DFT results

normal spinel zinc iron oxide, transition: either | HSE06 fit to orders | Weiss temperature θ from exchange constants fitted to HSE06 spin-configuration energies 44 K [measured: Curie-Weiss temperature 120 K (spinel)]
HgGeSb₂ (I-42d) | HSE06+D3 | D_calc 7.17 g cm⁻³ | energy relative to competing phases 110 meV per atom
Cs2Mg3SnP4 (P-3m1) | r2SCAN+rVV10 | average volume per atom 27.5 Å³/atom
corundum-type Mg₄Ta₂O₉, Fe interstitial defect | the study of a defect (r2SCAN, against HSE06's band edges) | defect formation energy at mid-gap under the most favorable growth conditions 1.39 eV | interstitial formation energy at mid-gap (elemental reference) 1.39 eV
hafnium palladium phosphide Hf₃Pd₄P₃ (Pnma), (001)-oriented surface | r2SCAN (remark: on (001), next to Pd) | dissociation barrier of adsorbed H₂S (r2SCAN) 0.11 eV | r2SCAN TS energy for H₂S dissociation relative to the gas-phase molecule and clean surface -0.95 eV
PaSc₃ intermetallic (P6₃/mmc), nonmagnetic calculation | r2SCAN | D_calc 6.14 g cm⁻³ | cohesive energy Ec 4.41 eV atom⁻¹ | D(EF) 1.401 per eV per atom
3R-tantalum disulphide | vdW-DF3-opt2 | average volume per atom 19.2 Å³/atom [measured: TaS2 (Fmm2): volume 35.06 Å³/atom (diffraction)]
Rb₂In₇Bi intermetallic (P4mm) | r2SCAN+rVV10 | average volume per atom 31.8 Å³/atom
RbTaSBr₄ (C2) | HSE06+D3 | theoretical direct band gap 3.06 eV | theoretical band gap in the presence of spin-orbit coupling 2.81 eV | D_calc 4.98 g cm⁻³ | energy relative to competing phases 41 meV per atom
AgGa31Sb8As24 (R3m) | r2SCAN | magnetization M 0.00 μB per atom
KAu₃In₄ intermetallic (Pnma) | r2SCAN | shear modulus 14 GPa | Young's modulus E 37 GPa
mercury cadmium telluride HgCd₂Te₃ (Cc), F interstitial defect | r2SCAN+rVV10, against HSE06's band edges | donor energy level below the bottom of the conduction band 0.99 eV
hafnium zirconium oxide HfZrO (P2₁/c), (011)-oriented surface | r2SCAN | surface energy 1.80 J/m²
barium calcium tin oxide BaCa₂Sn₂O₇ (Cmc2₁) | r2SCAN | shear modulus 71 GPa | Young's modulus E 181 GPa
Th₄PdAg intermetallic (I422) | r2SCAN+rVV10 | formation enthalpy -0.27 eV atom⁻¹
Cs2Se (Pnma) | r2SCAN+rVV10 | formation enthalpy -1.32 eV atom⁻¹
HfTaSe (P4/nmm), (001) surface | r2SCAN | r²SCAN ΔE_ads(H) 0.65 eV
LaNi2Ga5 (Immm), (001) surface, no spin | r2SCAN | work function 3.68 eV
zirconium germanide Zr₅Ge₃ (P6₃/mcm) | r2SCAN+rVV10, with faces that a learned potential relaxed and DFT didn't | 5 nm particle formation energy from slabs optimized with a machine learning potential rather than DFT -0.577 eV atom⁻¹
HfTc2Sb (Fm-3m) | r2SCAN+rVV10 | magnetization M 0.00 μB per atom
MnFe₁₄Rh intermetallic (Cmmm) | r2SCAN | D_calc 8.01 g cm⁻³ | energy relative to competing phases 45 meV per atom | cohesive energy Ec 4.64 eV atom⁻¹ | D(EF) 0.57 per eV per atom
thulium aluminium garnet (Ia-3d) | r2SCAN | bulk modulus K 195 GPa
Ba2UO5 (C2/c) | HSE06 | theoretical direct band gap 4.09 eV
silver zinc indium telluride AgZn₂InTe₄ (I-42m) | r2SCAN (remark: no self-trapped carrier was found) | self-trapping energy EST of a hole 0.00 eV